Simulation summary

orthorhombic SrGeP₂ in Pna2₁, orthorhombic by hybrid DFT (HSE06) -> calculated band gap 2.0 eV
tetragonal KCd₂GaTe₄ in I4̄, tetragonal by DFT (r2SCAN) -> net magnetic moment μ 0.0 μB per atom
hexagonal Na₂LiPb in P6₃/mmc, hexagonal by DFT (r2SCAN) -> calculated band gap 0.0 eV
delafossite LuAgO₂ by hybrid DFT (HSE06) -> net magnetic moment μ 0.0 μB per atom
CsTcBr3 in Pm-3m by r2SCAN+rVV10 -> D_calc 4.78 g/cc, formation energy with respect to competing phases 242 meV atom⁻¹, E_coh per atom 3.36 eV/atom
tetragonal LaZnSb₂ in P4/nmm, tetragonal by DFT (r2SCAN) -> bulk modulus 55 GPa
Sr2Ni3Se2 in R-3m by DFT (r2SCAN) -> net magnetic moment μ 0.0 μB per atom
UO2F in Pnma by the learned potential PET-OMATPES, at its own relaxed structure and not DFT's -> V_0 (MLIP-relaxed structure) 12.20 Å^3/atom, formation energy from a machine learning potential at its own optimized geometries -3.547 eV/atom, ΔE_MLIP vs. competing phases (all phases MLIP-relaxed) 112 meV atom⁻¹
rhombohedral SrNpS₂ in R3̄m, rhombohedral by DFT (r2SCAN) -> net magnetic moment μ 0.0 μB per atom
hexagonal LiZnSi in P6̄m2, hexagonal by DFT (r2SCAN) -> atomic volume 15 Å^3/atom
IrTeBr in P3m1 by DFT (r2SCAN) -> atomic volume 27 Å^3/atom
orthorhombic S₈O in Cmc2₁, orthorhombic by r2SCAN+D4 -> calculated band gap 2.4 eV
trigonal Fe₂ScF₉ in P3̄m1, trigonal by a test of r2SCAN+U's magnetic order (no splitting calculated) -> average altermagnetic spin splitting (HSE06) 0.000 eV
monoclinic NaMn₂F₇ in C2/c, monoclinic by DFT-PBE -> net magnetic moment μ 0.8 μB per atom
orthorhombic BaPb₂F₆ in Pnma, orthorhombic by HSEsol -> calculated band gap 5.6 eV
orthorhombic BeSiO₃ in Ama2, orthorhombic by hybrid DFT (HSE06) -> net magnetic moment μ 0.0 μB per atom
hexagonal SrO in P6₃/mmc, hexagonal by DFT (r2SCAN) -> formation energy per atom -2.9 eV/atom [expt.: SrO (rock salt, Fm-3m): formation enthalpy -141 kcal/mol, or -3.06 eV/atom]
tetragonal CsCoO₂ in I4₁/amd, tetragonal by r2SCAN+U -> D_calc 4.97 g/cc
hexagonal TlVBr₃ in P6₃/mmc, hexagonal by r2SCAN+rVV10 -> D_calc 5.88 g/cc, formation energy with respect to competing phases 9 meV atom⁻¹, E_coh per atom 3.49 eV/atom
orthorhombic TiNiBe in Cmcm, orthorhombic by DFT (r2SCAN) -> formation energy per atom -0.4 eV/atom
trigonal Mn₃NiZnAl in P3m1, trigonal by DFT (r2SCAN) -> atomic volume 14 Å^3/atom
tetragonal TiAlGe in I4₁/amd, tetragonal by DFT (r2SCAN) -> formation energy per atom -0.3 eV/atom
monoclinic Na₄NiFe₃O₈ in C2/m, monoclinic by DFT (r2SCAN) -> net magnetic moment μ 0.4 μB per atom
NaNiF3 in Cmcm by r2SCAN+rVV10 -> atomic volume 11 Å^3/atom [expt.: volume 11.26 Å³/atom (293 K, diffraction)]